Calculated properties

Compound  Symmetry  Case  Functional  Remark  Highest-frequency Γ mode without LO–TO splitting [1/cm]  experiment
Au3 Cu1 La2  Pmm2  -  MACE-MPA-0 (machine-learned potential)  without LO-TO splitting  170  -
As1 Ba1 O6 Sb1  P312  -  SevenNet-l3i5+D3(BJ) (machine-learned potential)  without LO-TO splitting  678  -
Ge3 Sn1 Te4  I-42m  cell parameters taken from Cd3SnTe4  DFT-PBEsol  without LO-TO splitting  143  -
C1 F2 N2 Sr2  P-3m1  +0.5% [1-100] uniaxial strain  optB88-vdW  without LO-TO splitting  2069  -
Al3 Au2 Y1  P6/mmm  -  DFT-PBEsol  without LO-TO splitting  435  -
Al4 As2 N1 P1  I-4  -  DFT-HSE06  without LO-TO splitting  592  -
F6 Li1 Pd1 Rb1  P312  -  r²SCAN+D3(BJ)-ATM  without LO-TO splitting  611  -
Ge1 Se1 Sn1 Te1  P21/m  -1% [010] uniaxial strain  r²SCAN+rVV10  without LO-TO splitting  208  -
Bi1 Ru1 Ta1  F-43m  -  DFT-PBEsol  without LO-TO splitting  213  -
Cu1 Pt6 Sc1  P4/mmm  -  DFT-PBEsol  without LO-TO splitting  253  -
β-cristobalite-type GeO2  I-42d  +1% biaxial strain parallel to (001)  DFT-r2SCAN  without LO-TO splitting  933  unstrained GeO2 (rutile-type, P42/mnm): highest zone-centre phonon 873 cm⁻¹ (300 K, micro-Raman spectroscopy)
NbPt3S8  P-3m1  on the lattice of NbSn3S8  rVV10  without LO-TO splitting  305  -
Mg1 S3 Te2 Zn4  Imm2  cell parameters taken from CdZn4S3Te2  DFT-HSE06  without LO-TO splitting  347  -
Mo5 Ta3  P4mm  -  EAM (force field)  without LO-TO splitting  225  -
Mo2 Ta1 Ti1  F-43m  -  DFT-HSE06  without LO-TO splitting  265  -
Cd4 Mg1 Se2 Te3  R3m  at 6 GPa  DFT-HSE06  without LO-TO splitting  316  -
C1 Ge6 Si1  P3m1  +1.5% biaxial strain parallel to (0001)  DFT-PBEsol  without LO-TO splitting  627  -
Pb6 S2 Se3 Te1  C2/m  -  DFT-PBEsol  without LO-TO splitting  190  -
Zr2AlC  R-3m  -  DFT-HSE06  without LO-TO splitting  587  -
GaAl4N5  Imm2  -  DFT-r2SCAN  without LO-TO splitting  803  -
Hg1 Mg2 Te4 Zn1  Pmm2  -  DFT-r2SCAN  without LO-TO splitting  262  -
NaLaRuH6  F-43m  +4.5% shear strain between [001] and [110]  DFT-PBEsol  without LO-TO splitting  1802  -
O1 S1 Sb1  I4/mmm  +1% [110] uniaxial strain  PET-MAD-S 1.6 (machine-learned potential)  without LO-TO splitting  530  -
K1 S2 Y1  R-3m  ε_biax = +2% in the (11-20) plane, all other strains zero  r²SCAN+D3(BJ)-ATM  without LO-TO splitting  269  -
rock-salt MgSe  Fm-3m  -  DFT-PBEsol  without LO-TO splitting  190  -
Ag1 Ti3  P4/mmm  -  MACE-MPA-0 (machine-learned potential)  without LO-TO splitting  235  -
Ir2 Mo1 Ti3  Cmmm  +1% biaxial strain parallel to (001)  DFT-PBEsol  without LO-TO splitting  290  -
Ga1 In3 S1 Se3  Cm  +0.5% [001] uniaxial strain  SevenNet-0+D3(BJ) (machine-learned potential)  without LO-TO splitting  266  -
Al2 As3 In2 Sb1  R3m  uniaxially strained by +3% along [1-100], zero transverse strain  PET-OMat-S (machine-learned potential)  without LO-TO splitting  334  -
HgF  I4/mmm  at 4 GPa  r²SCAN+D3(BJ)  without LO-TO splitting  336  -
K2NiF4-type Ba2ZrO4  -  -1.5% biaxial strain parallel to (001)  DFT-PBEsol  without LO-TO splitting  569  -
Ni2ZnGe  P4/mmm  -  DFT-PBEsol  without LO-TO splitting  254  -